Ga3Ti (Pm-3m) / r2SCAN meta-GGA / DOS within ~0.4 eV of E_F: 0.498 states/eV per atom
AgAl (I4_1/amd), (001)-oriented surface, thickness t = 8.4 Å / DFT (PBE) (remark: doubtful) / DOS within ~0.2 eV of E_F: 0.429 states/eV per atom
cubic perovskite BRh3Sc, V_Sc[0], 40-atom supercell, referenced to the pure elements / DFT (PBE) / formation enthalpy: 5.62 eV
Li2ZnGe (F-43m), (110) surface, 8.6 Å film / DFT-LDA / work function φ: 3.63 eV
Ti2Cu12AlNi (Fmm2) / EAM (force field) / volume: 13.0 Å³ per atom
rock-salt CV, (001)-oriented surface, thickness t = 22.6 Å / r2SCAN meta-GGA / DOS within ~0.2 eV of E_F: 0.547 states/eV per atom
CaIn (I4/mmm), C_i[0], In-rich limit, 32-atom supercell / DFT (PBEsol) / formation enthalpy: 1.73 eV
ordered SnS0.5Se0.5 (R-3m), (11-20)-oriented surface, thickness t = 6.2 Å / DFT (PBEsol) / average distance from each atom to its closest neighbor: 2.793 Å / slab thickness d between the centres of the outermost atoms: 3.954 Å / smallest interatomic separation: 2.712 Å
monoclinic AlGaO3, (100)-oriented surface, thickness t = 5.9 Å / PET-OMat-S (machine-learned potential) / surface energy: 0.59 J/m^2
Cs2I6Pd (I4/mmm), (100)-oriented surface, thickness t = 4.4 Å / DFT (PBEsol) / electron affinity: 4.82 eV
β-BFe / DFT (PBE) / a-axis length: 5.403 Å / length of lattice vector b: 2.947 Å / lattice parameter c: 3.991 Å / volumetric mass density: 6.966 g/cm^3 / average distance from each atom to its closest neighbor: 1.964 Å / smallest interatomic separation: 1.793 Å [measured: a = 5.505 Å (powder XRD, on the paper's own axes), density = 6.75 g/cm³]
GeO2 (P6_3/mmc) / DFT (PBEsol) / volumetric mass density: 2.779 g/cm^3 / average distance from each atom to its closest neighbor: 1.719 Å / a-axis length: 5.614 Å / lattice parameter c: 9.164 Å / average distance d_avg from Ge to the 4 nearest atoms: 1.719 Å [measured: GeO2 (amorphous): density = 3.63 g/cm³ (290 K)]
KLi4NbO5 (P-1) / MACE-MPA-0 (machine-learned potential) / ΔH_f: -2.31 eV/atom
BeAgGaS$_{3}$ (No. 2), neutral Be-on-Ag antisite, 36-atom cell / mBJ / computed widest DOS gap near the Fermi level E_F: 1.597 eV / computed energy gap between occupied and unoccupied states: 0.000 eV
SnSi3C4 (P-43m), N substituting for C, 1 in 16 / r2SCAN meta-GGA (remark: doubtful) / total spin moment per cell: 0.105 μ_B / highest spin magnetic moment among all atomic sites: 0.004 μ_B
AlGaNP (P3m1), (11-20)-oriented surface, thickness t = 5.2 Å / DFT (PBEsol) / surface energy: 0.81 J/m^2
rhombohedral BN, sheet, thickness of 3 layers / PBE0@PBE (remark: doubtful) / IP: 6.78 eV
rhombohedral Cl3Cr, V_Cr[0], Cl-rich limit, 32-atom supercell / r2SCAN+rVV10 / formation enthalpy: 1.38 eV
Ca2CuO3 (Immm) / DFT (PBEsol) / DOS within ~0.2 eV of E_F: 0.116 states/eV per atom
GeHfNbO8Zr (Pm) / DFT (PBEsol) / volume: 11.2 Å³ per atom
Co2Fe3Ni (P4/mmm), (110)-oriented surface, thickness t = 6.1 Å / DFT (PBE) / work function φ: 4.83 eV
wurtzite TeZn, (10-10)-oriented surface, thickness t = 3.8 Å / DFT (PBE) / computed band gap: 2.12 eV [measured: TeZn (P63mc): band gap = 2.3 eV (nanostructure, micro-photoluminescence of single nanowires at room temperature)]
NbC (F-43m), neutral H interstitial, 32-atom cell, C-rich / DFT-LDA (remark: doubtful: it includes the strain energy of another functional's geometry) / formation enthalpy: -0.48 eV
TaNbN2 (Cmc21), Mo substituting for Ta, 1 in 8 / r2SCAN meta-GGA / a-axis length: 5.749 Å / length of lattice vector b: 5.885 Å / lattice parameter c: 5.091 Å / average bond length at the dopant site (6 nearest neighbors): 2.223 Å / relative change in mean atomic volume: -0.465 %